compound & space group & system & method & remark & result & experiment \\
\hline
MnFe2Co4Pt2 & P3m1 & +2% biaxial strain in the (0001) plane & HISS & doubtful: the cells may be in different spin or electronic states, so their differences needn't come from the stated change & N(E) within ~0.2 eV of EF 0.256 states/eV per atom; spin polarization ratio near the Fermi energy -17.15 %; max. atomic spin moment ms 3.902 Bohr magnetons & - \\
NbNi3 & P6_3/mmc, hexagonal & - & OFR2 & doubtful: it includes the strain energy of another functional's geometry & structural energy difference relative to the P21/m form 12.74 meV atom⁻¹ & - \\
Mg2AlBiO6 & R3, rhombohedral & (0001)-plane biaxial strain: +1.6%, cell clamped out of plane & vdW-DF2 & - & theoretical minimum direct band gap 1.798 eV & - \\
Cd4Bi3SbO14 & C2/m, monoclinic & - & HSE06 & - & theoretical Eg 0.96 eV & - \\
La3NbO7 & Cmcm, orthorhombic & shear strain of +2.4% between the [001] and [100] directions & PBEsol & - & ΔE vs. the undeformed cell 2.407 meV atom⁻¹; σ_shear 2.194 GPa & - \\
Y3Co2Pb3 & C2/m & - & MACE-MPA-0 (machine-learned potential) & - & Voigt–Reuss–Hill shear modulus 21.51 GPa; Hill Young's modulus EH 58.07 GPa; Poisson's ratio (Voigt–Reuss–Hill average) 0.350; polycrystalline longitudinal elastic wave velocity vl 3.263 km/s; transverse acoustic velocity vT in polycrystalline form 1.568 km/s; Debye temperature ΘD from the average sound velocity 182.3 K & - \\
Fe2AlS2 & I4/mmm & on the lattice of Fe2TlS2 & SCAN & - & N(E) within ~0.2 eV of EF 0.352 states/eV per atom & - \\
Cd5ZnSTe5 & P3m1 & - & PET-OMat-S+D3(BJ) (machine-learned potential) & - & elastic modulus C44 11.40 GPa; Poisson's ratio (Voigt–Reuss–Hill average) 0.358; polycrystalline longitudinal elastic wave velocity vl 3.290 km/s; transverse acoustic velocity vT in polycrystalline form 1.545 km/s; Debye temperature ΘD from the average sound velocity 163.2 K & - \\
Cu3AgZn2Si2Te8 & C2, monoclinic & - & r2SCAN & - & theoretical minimum direct band gap 0.491 eV & - \\
RbSnBi & P6_3mc, hexagonal & - & PBEsol & - & Voigt–Reuss–Hill shear modulus 11.64 GPa; Hill Young's modulus EH 29.52 GPa; elastic modulus C11 39.11 GPa; elastic modulus C12 16.98 GPa; elastic modulus C13 12.77 GPa; elastic modulus C33 29.84 GPa & - \\
Hf2ScN & P6_3/mmc, hexagonal & - & MACE-MPA-0 (machine-learned potential) & without LO-TO splitting & highest optical phonon frequency at Γ 431 cm-1 & - \\
Cs3NbO4 & I-42m, tetragonal & - & HSE06 & - & elastic modulus C33 35.07 GPa; elastic modulus C44 9.15 GPa; Poisson's ratio (Voigt–Reuss–Hill average) 0.371; polycrystalline longitudinal elastic wave velocity vl 2.977 km/s; transverse acoustic velocity vT in polycrystalline form 1.349 km/s; Debye temperature ΘD from the average sound velocity 149.5 K & - \\
Ba2Ca2SbBiS & I4mm & - & HSE06 & - & a-axis length 5.268 angstrom; lattice constant c 18.12 angstrom; ρ_calc 4.738 g/cm^3; mean NN distance 3.025 angstrom & - \\
C18H8N4O2 & C2/m, monoclinic & under an applied pressure of 1 GPa & LDA & - & theoretical minimum direct band gap 1.324 eV & - \\
MnAg3 & Pm-3m, cubic & - & WC & not the ground state & N(E) within ~0.2 eV of EF 0.623 states/eV per atom; average Fermi velocity 5.201 10⁵ m/s; spin polarization ratio near the Fermi energy -49.54 %; max. atomic spin moment ms 3.935 Bohr magnetons & - \\
FePt3 & I4/mmm, tetragonal & biaxially strained by -0.75% in the (001) plane & PBEsol & - & strain component in the direction normal to (001) 0.919 % & - \\
Cu3NbSe4 (copper niobium selenide) & I-42m, tetragonal & - & PBEsol & - & theoretical minimum direct band gap 0.343 eV & Cu3NbSe4 (P-43m): smallest direct gap 2.45 eV (powder, optical absorption) \\
ZrTiPd2 & P4/mmm & - & HSE06 & doubtful: it includes the strain energy of another functional's geometry & formation energy -0.65 eV/atom & - \\
YSc2GaN4 & Cm, monoclinic & - & RPA@r2SCAN & - & formation energy -1.49 eV/atom & - \\
C8H6I4 & P-1 & at 4.5 GPa & HSE06+D3(BJ) & - & me* 2.09 m₀ & - \\
PtBr2I2 & Cmmm & - & r2SCAN+D3(BJ) & - & formation energy -0.52 eV/atom & - \\
ZrIrNiSn & R3m, rhombohedral & +2.4% uniaxial deformation along [11-20], cell otherwise fixed & LDA (VWN) & - & N(E) within ~0.2 eV of EF 0.740 states/eV per atom; average Fermi velocity 3.154 10⁵ m/s & - \\
GeBi2Sb2Te7 & P-3m1, trigonal & - & r2SCAN+rVV10 & - & formation energy -0.17 eV/atom & - \\
NaIrS2 & P-3m1, trigonal & - & r2SCAN & - & atomic volume 17.9 Å^3/atom & - \\
C4HP5 & P2_1/c, monoclinic & - & r2SCAN+D3(BJ) & - & mean first-shell distance ⟨R⟩ for the P site 1.808 angstrom & - \\
C12H14Cl2N2O8 & P-1, triclinic & under an applied pressure of 3 GPa & HSE06+D3 & - & theoretical Eg 4.75 eV & - \\
MoZrTi2O8 & P422, tetragonal & under an applied pressure of 1.5 GPa & HSE06 & - & theoretical Eg 1.78 eV & - \\
MgCd2HgS4 & I-42m, tetragonal & +1.6% uniaxial deformation along [100], cell otherwise fixed & revTPSS & - & photon energy at which the absorption coefficient reaches 10 μm⁻¹ 2.708 eV; optical reflectivity at a wavelength of 589 nm 21.03 %; index of refraction at 589 nm 2.664; extinction coefficient k at 589 nm 0.264; index of refraction at 193 nm 2.116; extinction coefficient k at 193 nm 1.579 & - \\
Ga5Al2P5Sb2 & R3m, rhombohedral & - & GFN1-xTB (tight binding) & - & atomic volume 23.6 Å^3/atom & - \\
Al3GaO4 & C2, monoclinic & biaxially strained by +2% in the (001) plane & vdW-DF & doubtful & me* 0.95 m₀ & - \\
Ti2InGe & P4/mmm, tetragonal & - & r2SCAN & - & atomic volume 17.3 Å^3/atom & - \\
ScAuGa & C2/m, monoclinic & - & PET-OMAD-S (machine-learned potential) & - & atomic volume 17.9 Å^3/atom & - \\